Q: What does PBE give for RuCuAl4 (space group I422)?
A: The heat of formation is -0.31 eV per atom.

Task: estimate the PBEsol result for the (110) surface of MnFePtGa (space group F-43m) (6.3 Å film) (remark: doubtful: it includes the strain energy of another functional's geometry).
Answer: surface formation energy 2.09 J/m2

Task: estimate the PBE result for tetragonal iridium zinc boride (Ir₂ZnB₂) (space group No. 139).
Answer: a-axis lattice constant 2.989 Å, unit-cell parameter c 12.72 Å, density 13.77 g/cm³, mean nearest-neighbour (NN) spacing 2.241 Å and min. internuclear distance 2.113 Å
Experimentally, it has a = 2.963, c = 12.621 Å (diffraction).

Task: estimate the HSE06 result for triclinic indium gallium aluminum arsenide (InGaAl₆As₈) (space group No. 1).
Answer: calculated band-gap energy 2.06 eV

Q: What does MACE-MPA-0 (machine-learned potential) give for monoclinic iridium ditelluride (IrTe₂) (space group No. 12)?
A: The heat of formation is -0.33 eV per atom.

Task: estimate the PET-MAD-S 1.6 (machine-learned potential) result for Si8GeCSn6 (space group Cm) (remark: doubtful: the cell and its end members may not have kept one structure).
Answer: alloy formation enthalpy from the Pm parent compounds Si₄GeSn₃ and Si₄CSn₃ 57.51 meV/atom

Task: estimate the HSE06 result for a film, in (001) orientation, of Al₂Si₂O₇ (thickness t ≈ 9 Å (ordered-cell indices), In substitution at the outermost Al sites).
Answer: CBM depth below vacuum 2.45 eV

Task: estimate the PBE result for the (001) surface plane of alpha-Sr₂VO₄ (12.8 Å thick film).
Answer: total magnetic moment per atom 0.11 μ_B/atom